Calculated properties

## SiO2 on the polar faces of 4H-SiC (model 2), C dangling bond (backed by three Si) (charge 0; spin moment 1 μB; 1.0 Å into the 4H-SiC from the interface at the C face (000-1) of 4H-SiC; nearest its centre are C at 0.0 Å, Si at 1.8 Å and Si at 1.8 Å) in a stack
PBEsol on HSE06 geometries results
remark: atoms' shifts narrowly missed their lab check; one small model of the interface
defect-induced C 1s core-level binding-energy shift without final-state effects, for an individual atom 0.0 Å from the defect centre: 0.46 eV
mean initial-state Si 2p core-level shift (CLS) in binding energy due to the defect for 3 atoms at 1.8 Å from its centre: -0.05 eV
mean initial-state C 1s core-level shift (CLS) in binding energy due to the defect for 3 atoms at 2.9 Å from its centre: 0.04 eV
defect-induced Si 2p core-level binding-energy shift without final-state effects, for an individual atom 2.9 Å from the defect centre: 0.02 eV
mean initial-state C 1s core-level shift (CLS) in binding energy due to the defect for 6 atoms at 3.1 Å from its centre: -0.01 eV
mean initial-state O 1s core-level shift (CLS) in binding energy due to the defect for 2 atoms at 3.2 Å from its centre: -0.06 eV

## P2Pd2Sr (I4/mmm)
r²SCAN results
length of lattice vector a: 4.248 Å
unit-cell parameter c: 9.774 Å
lab value: a = 4.241, c = 9.719 Å (diffraction)